| Crystal | Space group | System | Theory | Remark | Mean atomic volume [Å3/atom] | observed |
|---|---|---|---|---|---|---|
| Co5Pd3SiGe3 | P3m1 | - | MACE-MPA-0 (machine-learned potential) | - | 13 | - |
| MgHg2CoO4 | #8 | - | PBEsol | - | 14 | - |
| HfZrGe2O8 | #82 | -2% biaxial strain in the (001) plane | MACE-MPA-0+D3(BJ) (machine-learned potential) | - | 10 | - |
| Ni2CuAg | #216 | - | r2SCAN | - | 12 | - |
| CuMnSb | #119 | +1% uniaxial strain along [110] | SevenNet-0 (machine-learned potential) | doubtful | 19 | - |
| Al4P2AsSb | #160 | - | GFN1-xTB (tight binding) | - | 22 | - |
| CuAu-ordered InGaP2 | P-4m2 | - | PET-OMAD-S+D3(BJ) (machine-learned potential) | - | 22 | - |
| cubic perovskite CaMnO3 | - | at 5 GPa | PET-OMat-S (machine-learned potential) | - | 11 | - |
| CaMg2Bi2 | #164 | +1.5% uniaxial strain along [0001] | r2SCAN+D3(BJ) | - | 30 | unstrained CaMg2Bi2 (P-3m1): volume = 29.76 Å³/atom (diffraction) |
| Ga2Te3 | R-3m | - | LDA | - | 26 | - |
| TiNiAl | #38 | +3% uniaxial strain along [010] | PET-OMat-S (machine-learned potential) | - | 14 | - |
| Mg4TeO7 | F-43m | - | PBEsol | - | 13 | - |